At the PBE+D3 level, PrCOB (Ca4PrO(BO3)3) (No. 8) shows a formation enthalpy of -3.03 eV/atom.
According to LAK, CsInCl3 (No. 87) has an atomic volume of 32.9 Å³/atom.
At the r²SCAN level, gamma-indium(II) selenide shows a unit cell dimension a of 4.043 Å and a c-axis length of 26.097 Å. Experimentally, it has a = 4.002, c = 24.961 Å (gamma polytype, rhombohedral, X-ray diffraction).
At the r²SCAN+rVV10 level, chalcopyrite copper gallium selenide shows an elastic tensor component C33 of 99.6 GPa, an elastic tensor component C44 of 44.1 GPa and an elastic tensor component C66 of 44.6 GPa.